WAl5 in P6322, neutral Al vacancy (site 2 of 3), 36-atom cell, Al-rich by LDA (remark: doubtful: it includes the strain energy of another functional's geometry) → defect formation enthalpy ΔH_f 2.06 eV
FeSe in P4/nmm, sheet, 1 layer by rev-vdW-DF2 (remark: doubtful) → workfunction 4.53 eV; vs observed: FeSe (P4/nmm): work function 5.05 eV (on the (001) face, by laser photoemission, on a cleaved crystal)
Al3 Co4 Fe1 in Im-3m by EAM (force field) → mean atomic volume 12.5 Å3/atom
Al7 Mo1 in Pm-3 by PBE → mean density of states in a window of roughly ±0.4 eV centred on E_F 0.302 states/eV per atom
ordered TaPtS0.5Se3.5 in Pm by PBE+D3(BJ) → Ta–neighbour distance averaged over the 8 closest atoms 2.695 Å
ordered Mg0.5Cd0.5SnSe2 in Cmmm by PBE → mean density of states in a window of roughly ±0.4 eV centred on E_F 0.158 states/eV per atom
ordered LiMg0.5Zn0.5Ag2 in R-3m by PBE → elastic stiffness coefficient c33 109.8 GPa, elastic stiffness coefficient c44 16.14 GPa
C3 Hf2 Ti1 in P-3m1, neutral Ti-site vacancy (V_Ti), supercell size: 24 atoms, reference: pure elements by SevenNet-0 (machine-learned potential) → defect formation enthalpy ΔH_f 7.79 eV